First-principles data

Formula  Space group  System  Theory  Result  measured
monoclinic BaSrPd2Te2  Pc, No. 7  -  HSE06 hybrid DFT  mixing energy relative to BaPdTe and SrPdTe in the I41md structure 6.038 meV per atom  -
orthorhombic CrZrTaC3  Imm2, No. 44  -  v2-sregTM  N(E) within ~0.4 eV of EF 0.355 states/eV per atom; spin polarization around the Fermi energy 36.56 %; maximum local spin moment 2.192 μ_B  -
NiAs-type CoSb  P63/mmc, No. 194  -  SevenNet-0 (machine-learned potential)  average volume per atom 16.9 Å3/atom  volume 16.79 Å³/atom (diffraction)
tetragonal Ag2Zn2Sn  P4/mbm, No. 127  substitutional Li impurity at the Zn site (LiZn), 1 in 12  r2SCAN+D3(BJ)-ATM+SOC  N(E) within ~0.4 eV of EF 0.274 states/eV per atom  -
orthorhombic SrCa2Te3  Immm, No. 71  -  vdW-DF3-opt2  bulk modulus B 39 GPa  -
InNbO4  P2/c  Hg substituting for In, 1 in 4  DFT (PBEsol)  energy of substitution 4.76 eV  -
CaLaAgTe3  P21/m  -  r2SCAN meta-GGA  average volume per atom 31.9 Å3/atom  -
NiSbAs  Pmn21  (100) surface, 9.3 Å film  r2SCAN meta-GGA  work function Φ 4.78 eV  -
orthorhombic BaScAuS3  Cmcm, No. 63  -  HISS  effective mass of electrons 0.84 m_e  -
orthorhombic LaAuZn2 (001) surface  Cmcm, No. 63  6.8 Å film  DFT (PBEsol)  N(E) within ~0.2 eV of EF 0.573 states/eV per atom  -
tetragonal ScPd2In7 (100) surface  I4/mmm, No. 139  9.0 Å film  r2SCAN meta-GGA  surface energy 0.87 J m-2  -
Ta3Au  P4/mmm  -  HSE03  N(E) within ~0.2 eV of EF 0.736 states/eV per atom; average Fermi velocity 4.299 10⁵ m/s  -
tetragonal RhCo2Ni3Al6  P4/mmm, No. 123  neutral missing Co atom (VCo), 48-atom cell, from the pure elements  r2SCAN meta-GGA  E_form 1.29 eV  -
In6GaAlP8  R3m  -  HSE06 hybrid DFT  theoretical widest band gap in the vicinity of the Fermi level 1.453 eV; theoretical HOMO-LUMO gap 1.453 eV  -
tetragonal ZrMn2P2 (100) surface  I4/mmm, No. 139  3.8 Å film  PBEsol+DMFT  theoretical band gap 0.00 eV  -
monoclinic HgGa2S2Se2  C2, No. 5  substitutional Au impurity at the Hg site (AuHg), 1 in 5  BEEF-vdW  total spin magnetic moment of the cell 0.925 μ_B; maximum local spin moment 0.215 μ_B  -
tetragonal CaAg4P2 (001) surface  P42/mnm, No. 136  6.1 Å film  DFT (PBEsol)  N(E) within ~0.2 eV of EF 0.200 states/eV per atom  -
Mg2Hf2Pt3  R3m  Cd substituting for Mg (13-fold site), 1 in 8  DFT (PBEsol)  N(E) within ~0.4 eV of EF 0.404 states/eV per atom  -
monoclinic RbMn2Cr3S8  Cm, No. 8  -  SevenNet-l3i5 (machine-learned potential)  bulk modulus B 27 GPa  -
thortveitite-type In2Ge2O7  C2/m  C substituting for O (site 2 of 3), 4.76% C  HSE06 hybrid DFT  theoretical widest band gap in the vicinity of the Fermi level 1.536 eV; theoretical HOMO-LUMO gap 1.536 eV  undoped In2Ge2O7 (C2/m): band gap 4.43 eV
tetragonal FeCo3  I4/mmm, No. 139  -  DFT-LDA  N(E) within ~0.4 eV of EF 1.518 states/eV per atom; spin polarization around the Fermi energy -9.86 %; maximum local spin moment 2.339 μ_B  -
tetragonal RaAl2Te4  I422, No. 97  substitutional Cs impurity at the Ra site (CsRa), 1 in 4  SG4  energy of substitution 2.42 eV  -
monoclinic Mg6Ni2Ag  C2/m, No. 12  -  DFT (PBEsol)  a-axis length 7.881 Å; unit-cell edge length b 4.566 Å; c-axis lattice parameter 8.490 Å; density ρ 4.034 g/cm^3; avg. NN distance rNN 2.678 Å; avg. distance from Mg to its 14 NNs 3.002 Å  -
Nb2FeNiSn2  I-42d  -  DFT (PBEsol)  average volume per atom 17.3 Å3/atom  -